Calculated properties

- Cs$_2$P$_2$SO$_5$ (Imm2, orthorhombic), under biaxial strain of +1% in the (001) plane: HISS theoretical lowest direct bandgap 6.272 eV
- hafnium zirconium titanium nitride (HfZrTi$_2$N$_4$) (Cmmm, orthorhombic): GGA-PBEsol Debye temperature Θ$_D$ from the average sound velocity 700.4 K
- cesium lithium rhodium chloride (Cs$_2$LiRhCl$_6$) (P$\bar{3}$m1, trigonal): GGA-PBEsol (remark: doubtful) m$_h$* (harmonic average over directions) 2.979 m_e
- calcium silver rhodium hydride (CaAgRhH$_6$) (F$\bar{4}$3m, cubic), under uniaxial strain of -0.75% in the [001] direction: HSE theoretical energy gap 3.34 eV
- Mg-Sc-Ir compound Mg$_3$Sc$_4$Ir (P4/mmm, tetragonal): GGA-PBEsol N(E) within ~0.2 eV of E$_F$ 0.934 states/eV per atom, spin polarization P close to the Fermi level 3.41 %
- indium sulfide (InS) (P$\bar{6}$m2, hexagonal): r2SCANh theoretical lowest direct bandgap 1.782 eV [experiment: InS (orthorhombic, Pnnm): smallest direct gap = 2.58 eV (single crystal, 10 K, optical absorption)]
- scandium indium aluminum nitride (Sc$_2$InAl$_2$N$_5$) (R$\bar{3}$m, rhombohedral), at 8 gigapascals: GGA-PBEsol (remark: without LO-TO splitting) ω$_{max}$(Γ) 737 cm^-1
- YTiBr6 (R3): r²SCAN (remark: doubtful: it includes the strain energy of another functional's geometry) heat of formation -1.91 eV/atom
- Ba-La-Cd-Sn compound BaLaCd$_2$Sn$_2$ (P$\bar{3}$m1, trigonal): HSE (remark: doubtful: it includes the strain energy of another functional's geometry) heat of formation -0.63 eV/atom
- InB$_5$P$_4$As$_2$ (P3m1, trigonal): HSE mean atomic volume 14.5 A^3/atom
- Y4Si2N (I4/mmm): r²SCAN mean atomic volume 22.6 A^3/atom
- Ca$_3$PBr$_3$ (Pm$\bar{3}$m, cubic), under uniaxial strain of -1% in the [001] direction: PET-OMat-S (machine-learned potential) mean atomic volume 29.1 A^3/atom
- Al$_3$InP$_3$As (Pm, monoclinic): GW (G₀W₀@HSE06) theoretical lowest direct bandgap 2.695 eV
- CdI2-type SiS$_2$, under uniaxial strain of +1% in the [11$\bar{2}$0] direction: r2SCAN+D3(BJ) elastic strain energy 1.130 meV atom⁻¹, uniaxial normal stress (compression negative) 1.976 GPa
- VCu3 (Pm-3m): SCAN N(E) within ~0.2 eV of E$_F$ 0.584 states/eV per atom, Fermi-surface average of v$_F$ 3.699 10⁵ m/s, spin polarization P close to the Fermi level 2.10 %, largest atomic spin magnetic moment 2.303 Bohr magnetons
- chromium aluminum carbide (Cr$_2$AlC) (C2/m, monoclinic): PBEsol+DMFT largest long-lived d-shell local moment in the paramagnetic state 0.511 Bohr magnetons, largest instantaneous d-electron local moment 1.962 Bohr magnetons, effective mass enhancement 1.435
- ScYNaKSe$_4$ (P2/m, monoclinic): GGA-PBEsol (remark: without LO-TO splitting) ω$_{max}$(Γ) 248 cm^-1
- Au$_2$Cs$_2$Te$_5$Se (C2, monoclinic): PET-OMat-S (machine-learned potential) arithmetic mean of the Voigt and Reuss shear moduli 4.01 GPa, aggregate Young's modulus Y (VRH) 10.58 GPa, maximum zone-centre phonon frequency ω$_{max}$ of the modelled cell 182.1 cm^-1, energy relative to the composition-weighted average of CsAuSe$_3$ and CsAuTe$_3$ in their C2/c forms 4.98 meV atom⁻¹, polycrystalline Poisson's ratio ν (Hill average) 0.321, longitudinal wave velocity of the polycrystalline aggregate 1.625 km s⁻¹
- gold indium aluminum selenide (Au$_2$InAlSe$_4$) (I$\bar{4}$, tetragonal): optB86b-vdW (remark: doubtful: it includes the strain energy of another functional's geometry) heat of formation -0.33 eV/atom
- Hf-Ti-Nb-Zn compound HfTiNbZn (P4mm, tetragonal): r²SCAN ρλ figure of merit for basal-plane transport 6.774 10⁻¹⁶ Ω m², c-axis resistivity–mean free path product 19.99 10⁻¹⁶ Ω m²
- barium gallium aluminum silicide (Ba$_4$Ga$_4$AlSi$_3$) (I$\bar{4}$2m, tetragonal): r²SCAN density 4.674 g/cm3, mean nearest-neighbour distance 2.899 Å, unit-cell edge length a 6.483 Å, unit-cell parameter c 15.88 Å, average distance from Al to its 4 nearest neighbors 2.702 Å, average distance from Si to its 4 nearest neighbors 2.676 Å
- Ru-Pt-Zn compound RuPt$_2$Zn (I$\bar{4}$m2, tetragonal): HSE03 mean atomic volume 14.3 A^3/atom
- strontium phosphide (Sr$_2$P) (Pnnm, orthorhombic): HSE12s theoretical energy gap 0.00 eV
- CdZn4Se3Te2 (R3m): Stillinger-Weber (force field) bulk modulus B 67 GPa
- Cu3TiS2Te2 (Cmm2): HSE theoretical energy gap 0.00 eV
- GeIn$_4$STe$_6$ (P$\bar{3}$m1, trigonal), in the unit cell of GeSc$_4$STe$_6$: rVV10 N(E) within ~0.4 eV of E$_F$ 0.414 states/eV per atom
- Fe3CoPd2 (P4/mmm): GGA-PBEsol mean atomic volume 12.5 A^3/atom
- ordered Ga$_{0.2}$Al$_{0.8}$P (I$\bar{4}$, tetragonal), under biaxial strain of +0.5% in the (110) plane: r²SCAN mean atomic volume 20.6 A^3/atom
- C2N2 (Pbca), at 2 GPa: rVV10 mean atomic volume 13.8 A^3/atom
- Sc-Ir-Pd compound Sc$_2$IrPd (P4/mmm, tetragonal): GGA-PBEsol single-crystal elastic constant C13 128.2 GPa, single-crystal elastic constant C33 189.5 GPa, single-crystal elastic constant C44 65.47 GPa, polycrystalline Poisson's ratio ν (Hill average) 0.345, longitudinal wave velocity of the polycrystalline aggregate 4.738 km s⁻¹, speed of sound (shear waves, polycrystal) 2.303 km s⁻¹
- PtTi$_3$S$_3$Se$_5$ (P3m1, trigonal): r²SCAN theoretical energy gap 0.00 eV
- scandium germanide (ScGe$_2$) (Cmcm, orthorhombic), under biaxial strain of +2% in the (001) plane: GGA-PBEsol theoretical energy gap 0.00 eV [experiment: unstrained ScGe2 (Cmcm): band gap = 0 eV (a metal, no gap)]